{"formula": "Na₂VGeO₅", "sg": "P4/nmm", "xc": "PBE+U", "net moment [μB/atom]": 0.1}
{"formula": "CoNiB", "sg": "Ima2", "case": "biaxially strained by -0.5% in the (001) plane", "xc": "GGA-PBE", "net moment [μB/atom]": 0.2}
{"formula": "BaVGe₂O₇", "sg": "Cmcm", "xc": "PBE+U", "net moment [μB/atom]": 0.1}
{"formula": "Fe2CoNi", "sg": "Amm2", "xc": "r²SCAN", "remark": "doubtful: it relaxed to a cell whose proportions differ from the given one's by over 8%", "net moment [μB/atom]": 2.1}
{"formula": "NiPd", "sg": "P-3m1", "xc": "GGA-PBEsol", "net moment [μB/atom]": 0.5}
{"formula": "Mn₃Co₂Ni₇", "sg": "P2/m", "case": "biaxially strained by +1.6% in the (001) plane", "xc": "GGA-PBEsol", "net moment [μB/atom]": 1.2}
{"formula": "CsCrTe₂O₆", "sg": "P6₃mc", "xc": "r²SCAN", "net moment [μB/atom]": 0.3}
{"formula": "Mn9InGa2", "sg": "P-62m", "case": "+1% biaxial strain in the (0001) plane", "xc": "LDA", "net moment [μB/atom]": 0.3}
{"formula": "InFe₂GaO₅", "sg": "C2/c", "xc": "PBE+U", "net moment [μB/atom]": 0.9}
{"formula": "FePdNiPt", "sg": "P4/mmm", "xc": "r²SCAN", "net moment [μB/atom]": 1.2}
{"formula": "La₂Co₂O₃Se₂", "sg": "I4/mmm", "case": "FM", "xc": "GGA-PBE", "net moment [μB/atom]": 0.6}
{"formula": "Fe₂CoPt", "sg": "Pmm2", "xc": "PBE+rVV10L", "net moment [μB/atom]": 1.9}
{"formula": "Gd₂NiPtO₆", "sg": "P2₁/c", "xc": "PBE+U", "net moment [μB/atom]": 1.6}
{"formula": "HfCoNiSi₂", "sg": "I-4m2", "case": "+1.5% uniaxial deformation along [001]", "xc": "GGA-PBE", "net moment [μB/atom]": 0.1}
{"formula": "Ba₃V₂IrO₉", "sg": "P6₃/mmc", "xc": "PBE+U", "net moment [μB/atom]": 0.0}
{"formula": "NiBr₂ (nickel dibromide)", "sg": "R-3m", "xc": "r2SCAN+rVV10", "net moment [μB/atom]": 0.7}
{"formula": "VPtSe₂Te₂", "sg": "P3m1", "case": "in the unit cell of TaPtSe₂Te₂", "xc": "LDA", "net moment [μB/atom]": 0.2}
{"formula": "MnCuTe₂", "sg": "P-3m1", "case": "[11-20]–[0001] shear strain: +3%", "xc": "GGA-PBE", "net moment [μB/atom]": 1.0}
{"formula": "Fe₂OSe", "sg": "R-3m", "xc": "vdW-DF", "remark": "not the ground state", "net moment [μB/atom]": 1.8}
{"formula": "Fe (iron)", "sg": "Im-3m", "case": "biaxially strained by -1.6% in the (001) plane", "xc": "WC", "net moment [μB/atom]": 2.0, "observed": "unstrained Fe (Im-3m): saturation moment per atom = 2.216 μB (extrapolated to 0 K)"}
{"formula": "Na₂FeO₃", "sg": "Cmc2₁", "case": "+1% equibiaxial strain in (001), other strain components zero", "xc": "GGA-PBEsol", "net moment [μB/atom]": 0.0}
{"formula": "Mo₃VS₈", "sg": "P-6m2", "case": "biaxially strained by -4.5% in the (0001) plane", "xc": "PBE+D3(BJ)", "net moment [μB/atom]": 0.0}
{"formula": "CrAl₃O₆", "sg": "R3", "case": "pressure: 6 GPa", "xc": "SCAN", "net moment [μB/atom]": 0.3}
{"formula": "Ni₂PClBr₂", "case": "freestanding sheet, -1.5% in-plane uniaxial strain perpendicular to the shortest lattice vector", "xc": "RPBE", "net moment [μB/atom]": 0.2}
{"formula": "CsFe₂SiAs", "sg": "I4mm", "case": "FM", "xc": "GGA-PBEsol", "net moment [μB/atom]": 0.5}
{"formula": "YCu₂Er", "sg": "Fm-3m", "xc": "GGA-PBEsol", "net moment [μB/atom]": 0.6}
{"formula": "MnFe6Pt", "sg": "Cmmm", "xc": "GGA-PBE", "net moment [μB/atom]": 2.2}
{"formula": "VPt₃", "sg": "Pm-3m", "xc": "LDA", "net moment [μB/atom]": 0.3, "observed": "saturation moment per atom = 0.025 μB (4.2 K, high-field magnetization to 150 kOe)"}
{"formula": "ThMnSe₃", "sg": "Cmcm", "xc": "HSE", "remark": "not the ground state", "net moment [μB/atom]": 1.0}
{"formula": "NiAg", "sg": "P4/mmm", "xc": "GGA-PBEsol", "net moment [μB/atom]": 0.1}
{"formula": "Gd₂MnAlO₆", "sg": "R-3", "case": "pressure: 16 GPa", "xc": "GGA-PBE", "net moment [μB/atom]": 1.8}
{"formula": "Pb₂TiTaO₆", "sg": "P4/mmm", "case": "+0.8% uniaxial deformation along [110]", "xc": "GGA-PBEsol", "remark": "doubtful", "net moment [μB/atom]": 0.0}